{"compound": "MgZnSn2O6", "space_group": "Cm", "method": "rigid-ion Morse (force field)", "volume [Å³ per atom]": 12.0}
{"compound": "Cu3In2GaSe6", "space_group": "P-4m2", "system": "+0.5% biaxial strain in the (001) plane", "method": "DFT-PBEsol", "volume [Å³ per atom]": 23.3}
{"compound": "Ti3Hf2Zr3Si8", "space_group": "Pmm2", "method": "DFT-PBE", "volume [Å³ per atom]": 16.9}
{"compound": "Sn2S3Se", "space_group": "Cm", "method": "PBE+D3(BJ)", "volume [Å³ per atom]": 23.4}
{"compound": "Hf3Nb3SnSb", "space_group": "R3", "method": "DFT-PBE", "volume [Å³ per atom]": 20.4}
{"compound": "rutile-type iridium oxide", "method": "DFT (r2SCAN)", "volume [Å³ per atom]": 10.6, "observed": "volume = 10.68 Å³/atom (diffraction)"}
{"compound": "CsTiICl2", "space_group": "P4/mmm", "method": "DFT-PBEsol", "volume [Å³ per atom]": 29.2}
{"compound": "CaSrTi2O6", "space_group": "Pmm2", "system": "+1.5% uniaxial strain along [100]", "method": "MACE-MPA-0 (machine-learned potential)", "volume [Å³ per atom]": 12.3}
{"compound": "SbB5N6", "space_group": "Amm2", "method": "GFN1-xTB (tight binding)", "volume [Å³ per atom]": 10.9}
{"compound": "Na8Ag6Mn2O9", "space_group": "P-3", "method": "PBE+U", "volume [Å³ per atom]": 15.2}
{"compound": "CdZnO2", "space_group": "Pmc21", "system": "+2.25% biaxial strain in the (010) plane", "method": "DFT-PBEsol", "volume [Å³ per atom]": 14.1}
{"compound": "In4PAs3", "space_group": "Pmm2", "method": "PET-MAD-S 1.6 (machine-learned potential)", "volume [Å³ per atom]": 27.7}